trigonal YAlN2(11-20) slab (space group P3m1, trigonal), film thickness 6.9 Å / DFT (PBEsol) / electron affinity 2.09 eV
monoclinic TiIrBr6 (space group C2, monoclinic), free-standing 2D crystal, 1L nanosheet / r2SCAN+rVV10 / electron affinity 4.76 eV
orthorhombic perovskite strontium hafnium oxide(001) slab (space group Pnma, orthorhombic), film thickness 11.5 Å / DFT (PBE) / electron affinity 1.91 eV
rhombohedral LaYGeI2 (space group R3m, rhombohedral), free-standing 2D crystal, 2 ML / PBE+D3(BJ) (remark: doubtful) / electron affinity 4.71 eV
rhombohedral SnBi2Se2Te2 (space group R3m, rhombohedral), free-standing 2D crystal, 1L nanosheet / DFT (r2SCAN) (remark: doubtful) / electron affinity 4.14 eV
GaS, Pb substituting for Ga in a sheet, 1 in 18 / DFT (PBE) (remark: doubtful) / electron affinity 4.40 eV
half-Heusler LuNiSb(110) slab (space group F-43m, cubic), film thickness 4.4 Å / DFT (PBEsol) / electron affinity 3.41 eV
brucite-type CdH2O2, free-standing 2D crystal, 3 ML / optB88-vdW / electron affinity 2.66 eV
monoclinic Hf3TiS8 (space group P2/m, monoclinic), free-standing 2D crystal, 2 ML / DFT-LDA / electron affinity 5.75 eV
strontium nitride fluoride, film with its surfaces parallel to the (11-20) planes, approximately 8 Å thick, {110} in cubic notation, with hydrogen replacing the outermost fluorine / hybrid DFT (HSE06) / electron affinity 1.36 eV
rhombohedral InAlAsBi(11-20) slab (space group R3m, rhombohedral), film thickness 11.2 Å / RPBE / electron affinity 3.79 eV
trigonal Ga2PAs(11-20) slab (space group P3m1, trigonal), film thickness 3.9 Å / PBEsol+D3(BJ) / electron affinity 3.70 eV
monoclinic Sb4S3Se3 (space group Pm, monoclinic), free-standing 2D crystal, 1L nanosheet / HSE06+D3(BJ) (remark: doubtful) / electron affinity 4.26 eV
CdI2-type magnesium dibromide (space group P-3m1, trigonal), free-standing 2D crystal, 4 ML / r2SCAN+D3(BJ) / electron affinity 2.27 eV
zinc-blende ZnS(110) slab, film thickness 5.7 Å / HSE06+D3(BJ) / electron affinity 3.29 eV; vs measured: electron affinity = 3.8 eV ((110) face, photoemission ionisation energy minus band gap)
3R-tungsten(IV) sulfide (space group R3m, rhombohedral), free-standing 2D crystal, 2 ML / HSE06@PBE (remark: doubtful) / electron affinity 3.51 eV
trigonal MgZnSe2(11-20) slab (space group P3m1, trigonal), film thickness 4.1 Å / DFT (PBE) / electron affinity 3.34 eV
tetragonal strontium magnesium tungstate(100) slab, film thickness 11.0 Å / DFT (r2SCAN) / electron affinity 3.41 eV
rhombohedral SrTiNi2Sb2(11-20) slab (space group R3m, rhombohedral), film thickness 4.3 Å / DFT-LDA / electron affinity 3.15 eV
orthorhombic GaAl2N3(100) slab (space group Cmc21, orthorhombic), film thickness 14.1 Å / RPBE / electron affinity 2.77 eV
rhombohedral Hg2PI (space group R3m, rhombohedral), free-standing 2D crystal, 2 ML / vdW-DF-cx (remark: doubtful: the k-points may have missed a band edge, or a crossing of bands) / electron affinity 3.57 eV
thallium bismuth ditelluride, film with its surfaces parallel to the (11-20) planes, ~11 Å thick, outermost Bi replaced by Lu / PW91 / electron affinity 4.01 eV
wurtzite magnesium monoxide(10-10) slab (space group P63mc, hexagonal), film thickness 5.7 Å / DFT (r2SCAN) / electron affinity 2.24 eV; vs measured: MgO (rocksalt, Fm-3m): electron affinity = 0.85 eV (300 K)
monoclinic AlBN2(010) slab (space group Cm, monoclinic), film thickness 6.7 Å / DFT (PBEsol) / electron affinity 2.84 eV
ZrTiS4 (space group P21/m), (010) surface, 3.7 Å film / DFT (PBEsol) / electron affinity 4.98 eV
orthorhombic Zn2CdS3(100) slab (space group Cmc21, orthorhombic), film thickness 11.9 Å / HSE06@PBE / electron affinity 3.74 eV
cubic indium monobismuthide(110) slab (space group F-43m, cubic), film thickness 11.8 Å / DFT (PBEsol) / electron affinity 4.10 eV
indium monophosphide, film with its surfaces parallel to the (110) planes, thickness t ≈ 10 Å / HSE06@PBE / electron affinity 3.88 eV
monoclinic yttrium orthotantalate(010) slab (space group P21/c, monoclinic), film thickness 4.9 Å / DFT (PBEsol) / electron affinity 3.31 eV
tetragonal ScInN2(110) slab (space group P4/mmm, tetragonal), film thickness 4.5 Å / DFT-LDA / electron affinity 4.00 eV
rock-salt magnesium monosulfide(110) slab, film thickness 11.0 Å / PW91 / electron affinity 3.33 eV
orthorhombic SiGeO4(010) slab (space group Cmmm, orthorhombic), film thickness 6.2 Å / LAK / electron affinity 5.36 eV